Calculated properties

## zinc-blende InN, +1% biaxial strain in the (111) plane
GGA-PBE results
average volume per atom: 16.2 Å³ per atom
experiment: unstrained InN (P63mc): volume 15.39 Å³/atom (diffraction)

## CdCu2SiO4 [#164]
MACE-MPA-0 (machine-learned potential) results
average volume per atom: 12.1 Å³ per atom